{"compound": "Mn5ZnO8", "space_group": "F-43m", "method": "MACE-MPA-0 (machine-learned potential)", "remark": "without LO-TO splitting", "highest zone-center phonon [cm⁻¹]": 503}
{"compound": "Zn6SSe5", "space_group": "P3m1", "method": "HSE06@PBE", "computed band gap [eV]": 2.44}
{"compound": "MoSi3C4", "space_group": "P3m1, no. 156", "method": "MS2", "remark": "doubtful: it includes the strain energy of another functional's geometry", "formation energy [eV per atom]": 0.12}
{"compound": "AgCuSe", "space_group": "Cmcm", "system": "+5.4% shear strain between [001] and [100]", "method": "PBEsol+U", "energy relative to the unstrained cell [meV/atom]": 2.150, "shear stress [GPa]": 0.674}
{"compound": "Ti2NbVO8", "space_group": "Pmmm", "system": "+2% biaxial strain in the (100) plane", "method": "SevenNet-0 (machine-learned potential)", "volume [Å³ per atom]": 11.4}
{"compound": "NaFeF3", "space_group": "Cmcm, no. 63", "system": "spins antiparallel between neighbouring (110) planes", "method": "PBE", "largest spin moment on one atom [μB]": 3.400, "energy relative to the ferromagnetic start [meV per Fe atom]": 20.04, "experiment": "NaFeF3 (Pnma): ordered moment = 4.242 μB (for Fe, powder neutron diffraction)"}
{"compound": "HfTiB2", "space_group": "P21/m", "system": "-0.5% biaxial strain in the (001) plane", "method": "AM05", "density of states within about 0.2 eV of the Fermi level [states/eV per atom]": 0.504}
{"compound": "ZrGa2-type TiAl2", "system": "+1% [010] uniaxial strain", "method": "EAM (force field)", "lowest optical phonon at the zone centre (negative if imaginary) [cm⁻¹]": 197.9}
{"compound": "ordered BeCdSe0.5Te1.5", "space_group": "R3m, no. 160", "method": "PBE", "remark": "doubtful", "static dielectric constant": 10.8}
{"compound": "PbTiO3", "space_group": "Amm2, no. 38", "system": "at the lattice parameters of PbZrO3", "method": "r²SCAN", "computed smallest direct gap [eV]": 3.168}
{"compound": "TaTi2SnSe8", "space_group": "P2/m", "system": "at 1 GPa", "method": "PBE+D3(BJ)", "volume [Å³ per atom]": 21.9}
{"compound": "alumotantite (AlTaO4)", "method": "HSE06@PBE", "computed band gap [eV]": 5.29}
{"compound": "ZrS2", "space_group": "P2_1/c, no. 14", "method": "PET-OMAD-S (machine-learned potential)", "shear modulus (Hill average) [GPa]": 35.83, "Young's modulus (Hill average) [GPa]": 89.69, "Poisson's ratio (Hill average)": 0.252, "longitudinal speed of sound in a polycrystal [km/s]": 4.986, "transverse speed of sound in a polycrystal [km/s]": 2.873, "elastic Debye temperature [K]": 351.0}
{"compound": "ordered In0.5Ga0.5Sb", "space_group": "Ima2, no. 46", "method": "WC", "formation energy [eV per atom]": -0.08}
{"compound": "Ba2ZrRuO6", "space_group": "P4/mmm", "method": "r2SCAN+rVV10", "magnetic moment [μB per atom]": 0.22}
{"compound": "HfSi5C6", "space_group": "P3m1", "method": "PBE", "formation energy [eV per atom]": -0.17}